Computed values

With PBE+U, we obtain for orthorhombic SrCoB<sub>3</sub>O<sub>7</sub> (Cmme, No. 67) a unit-cell edge length a of 8.184 angstrom, a lattice parameter b of 11.91 angstrom and a lattice parameter c of 4.619 angstrom. Calculations on a sheet of GaTe with PBEsol yield a unit-cell edge length a of 4.053 angstrom, a mean nearest-neighbor separation of 2.545 angstrom, a distance between the outermost atomic planes of 4.969 angstrom, a distance from tellurium to the closest atom in its first coordination shell of 2.663 angstrom and a largest Te–ligand distance in the first coordination shell of 2.663 angstrom. With PBE, we obtain for tetragonal Zr<sub>4</sub>Cr<sub>2</sub>C<sub>3</sub>N<sub>3</sub> (P4mm, No. 99) (spin-unpolarized) a unit-cell edge length a of 3.202 angstrom, a lattice parameter c of 13.38 angstrom, a mass density of 6.619 g/cm³ and a mean nearest-neighbor separation of 2.106 angstrom. Calculations on monoclinic Ge<sub>6</sub>TeSe<sub>5</sub> (Cm, No. 8) with PBEsol yield a unit-cell edge length a of 7.028 angstrom, a lattice parameter b of 11.88 angstrom, a lattice parameter c of 6.856 angstrom, a mass density of 5.882 g/cm³, a mean nearest-neighbor separation of 2.672 angstrom and a conventional unit cell angle β of 109.0 degrees. Calculations on orthorhombic NaMnF<sub>3</sub> (Pnma, No. 62) with PBE+U yield a unit-cell edge length a of 5.830 angstrom, a lattice parameter b of 8.117 angstrom and a lattice parameter c of 5.617 angstrom. Experimentally, NaMnF3 (Pnma) has a = 5.747, b = 8.004, c = 5.548 Å (diffraction, on the paper's own axes). With PBEsol, we obtain for orthorhombic LaY<sub>3</sub>N<sub>4</sub> (Cmmm, No. 65) (-1% equibiaxial strain in (001)) a unit-cell edge length a of 6.957 angstrom, a lattice parameter b of 9.821 angstrom, a lattice parameter c of 3.523 angstrom, a mass density of 6.369 g/cm³, a mean nearest-neighbor separation of 2.435 angstrom and a distance from nitrogen to the closest atom in its first coordination shell of 2.405 angstrom. Calculations on GaB3N2P2 (Cm) (-2% biaxial strain in the (001) plane) with PBE+D3(BJ) yield a unit-cell edge length a of 11.80 angstrom, a lattice parameter b of 2.828 angstrom, a lattice parameter c of 10.22 angstrom, a mass density of 3.747 g/cm³, a mean nearest-neighbor separation of 1.665 angstrom and a distance from boron to the closest atom in its first coordination shell of 1.414 angstrom. Calculations on rhombohedral ScAlO<sub>3</sub> (R32, No. 155) (uniaxially strained by -1.2% along [0001]) with PBE yield a unit-cell edge length a of 5.123 angstrom, a lattice parameter c of 13.56 angstrom, a mass density of 3.878 g/cm³, a mean nearest-neighbor separation of 1.971 angstrom, a distance from scandium to the closest atom in its first coordination shell of 2.025 angstrom and a largest Sc–ligand distance in the first coordination shell of 2.213 angstrom. Experiment gives unstrained ScAlO3 (perovskite, Pnma) a density of 4.28 g/cm³. Calculations on orthorhombic La<sub>2</sub>LuAl<sub>3</sub>O<sub>9</sub> (Cmmm, No. 65) (at 7.5 GPa) with PBE yield a unit-cell edge length a of 5.272 angstrom, a lattice parameter b of 15.78 angstrom, a lattice parameter c of 3.721 angstrom, a mass density of 7.270 g/cm³, a mean nearest-neighbor separation of 2.004 angstrom and a distance from lanthanum to the closest atom in its first coordination shell of 2.600 angstrom. Calculations on ZrTiSi4 (F222) (+0.8% biaxial strain in the (010) plane) with r²SCAN yield a unit-cell edge length a of 4.990 angstrom, a lattice parameter b of 8.475 angstrom, a lattice parameter c of 8.844 angstrom, a mass density of 4.465 g/cm³, a mean nearest-neighbor separation of 2.616 angstrom and a distance from silicon to the closest atom in its first coordination shell of 2.594 angstrom. Calculations on MoReS4 (C2/m) with r2SCAN+D3(BJ) yield a unit-cell edge length a of 25.11 angstrom, a lattice parameter b of 3.147 angstrom, a lattice parameter c of 5.509 angstrom, a mass density of 6.412 g/cm³, a mean nearest-neighbor separation of 2.381 angstrom and a conventional unit cell angle β of 102.5 degrees. Calculations on hexagonal CdSc<sub>2</sub>SnO<sub>6</sub> (P-6m2, No. 187) (at 6 GPa) with r²SCAN yield a unit-cell edge length a of 3.505 angstrom, a lattice parameter c of 11.88 angstrom, a mass density of 5.476 g/cm³, a mean nearest-neighbor separation of 2.024 angstrom, a distance from scandium to the closest atom in its first coordination shell of 2.085 angstrom and a largest Sc–ligand distance in the first coordination shell of 2.349 angstrom. Calculations on cubic BaSrTi<sub>2</sub>O<sub>6</sub> (Fm-3m, No. 225) (-3% equibiaxial strain in (111)) with PBEsol yield a unit-cell edge length a of 7.779 angstrom, a mass density of 5.888 g/cm³, a mean nearest-neighbor separation of 2.097 angstrom, a distance from titanium to the closest atom in its first coordination shell of 1.944 angstrom, a largest Ti–ligand distance in the first coordination shell of 1.945 angstrom and a relative change in the (111) interplanar spacing of 1.909 %. Calculations on LiErV3O8 (P3m1) with PBE+U yield a unit-cell edge length a of 5.882 angstrom and a lattice parameter c of 4.942 angstrom. With PBE, we obtain for Ru2Co2Cu3Al7 (P4mm) (+0.8% biaxial strain in the (001) plane) a unit-cell edge length a of 2.991 angstrom, a lattice parameter c of 20.41 angstrom, a mass density of 6.361 g/cm³, a mean nearest-neighbor separation of 2.544 angstrom, a distance from ruthenium to the closest atom in its first coordination shell of 2.522 angstrom and a largest Ru–ligand distance in the first coordination shell of 2.991 angstrom. With r2SCAN+D3(BJ), we obtain for 2H-WSSe (P63mc) (-1% biaxial strain in the (0001) plane) a unit-cell edge length a of 3.200 angstrom, a lattice parameter c of 12.76 angstrom, a mass density of 8.652 g/cm³, a mean nearest-neighbor separation of 2.443 angstrom, a distance from selenium to the closest atom in its first coordination shell of 2.519 angstrom and a largest Se–ligand distance in the first coordination shell of 2.519 angstrom. Calculations on a 2D slab of SnPtS<sub>4</sub> with PBE yield a unit-cell edge length a of 3.638 angstrom, a lattice parameter b of 6.284 angstrom, a mean nearest-neighbor separation of 2.440 angstrom, a distance between the outermost atomic planes of 2.811 angstrom, a distance from sulfur to the closest atom in its first coordination shell of 2.410 angstrom and a largest S–ligand distance in the first coordination shell of 2.586 angstrom. With PBE, we obtain for monoclinic PtNi<sub>3</sub>Si<sub>4</sub> (P2<sub>1</sub>, No. 4) (uniaxially strained by +4.5% along [001]) a unit-cell edge length a of 5.229 angstrom, a lattice parameter b of 5.665 angstrom, a lattice parameter c of 7.108 angstrom, a mass density of 7.627 g/cm³, a mean nearest-neighbor separation of 2.326 angstrom and a distance from silicon to the closest atom in its first coordination shell of 2.274 angstrom. With r²SCAN, we obtain for TaMo7 (C2/m) a unit-cell edge length a of 5.503 angstrom, a lattice parameter b of 8.964 angstrom, a lattice parameter c of 5.489 angstrom, a mass density of 11.10 g/cm³, a mean nearest-neighbor separation of 2.732 angstrom and a conventional unit cell angle β of 109.5 degrees. Calculations on monoclinic GeSi<sub>3</sub>O<sub>8</sub> (C2/m, No. 12) (-0.75% equibiaxial strain in (100)) with PBEsol yield a unit-cell edge length a of 8.551 angstrom, a lattice parameter b of 5.433 angstrom, a lattice parameter c of 4.223 angstrom, a mass density of 4.822 g/cm³, a mean nearest-neighbor separation of 1.772 angstrom and a distance from silicon to the closest atom in its first coordination shell of 1.757 angstrom. Calculations on orthorhombic BaTiO<sub>3</sub> with PBE yield a unit-cell edge length a of 3.974 angstrom, a lattice parameter b of 5.770 angstrom, a lattice parameter c of 5.816 angstrom, a mass density of 5.806 g/cm³, a mean nearest-neighbor separation of 2.065 angstrom and a distance from barium to the closest atom in its first coordination shell of 2.774 angstrom. In experiments on BaTiO3 (Amm2), a = 3.99, b = 5.669, c = 5.682 Å (diffraction, on the paper's own axes). In experiments on BaTiO3 (P4mm), the density is 6.017 g/cm³. Calculations on CdZn3O4 (Cm) (+1.2% biaxial strain in the (001) plane) with PBEsol yield a unit-cell edge length a of 12.31 angstrom, a lattice parameter b of 3.341 angstrom, a lattice parameter c of 5.707 angstrom, a mass density of 5.998 g/cm³, a mean nearest-neighbor separation of 1.998 angstrom and a distance from zinc to the closest atom in its first coordination shell of 1.954 angstrom. With PBE, we obtain for tetragonal W<sub>3</sub>MoO<sub>12</sub> (P4mm, No. 99) (+0.8% equibiaxial strain in (001)) a unit-cell edge length a of 5.391 angstrom, a lattice parameter c of 7.977 angstrom, a mass density of 6.013 g/cm³, a mean nearest-neighbor separation of 1.839 angstrom, a distance from tungsten to the closest atom in its first coordination shell of 1.755 angstrom and a largest W–ligand distance in the first coordination shell of 1.927 angstrom. With PBEsol, we obtain for rhombohedral InAlS<sub>3</sub> (R3c, No. 161) (+1% equibiaxial strain in (0001)) a unit-cell edge length a of 6.365 angstrom, a lattice parameter c of 16.68 angstrom, a mass density of 4.052 g/cm³, a mean nearest-neighbor separation of 2.435 angstrom, a distance from sulfur to the closest atom in its first coordination shell of 2.409 angstrom and a largest S–ligand distance in the first coordination shell of 2.691 angstrom.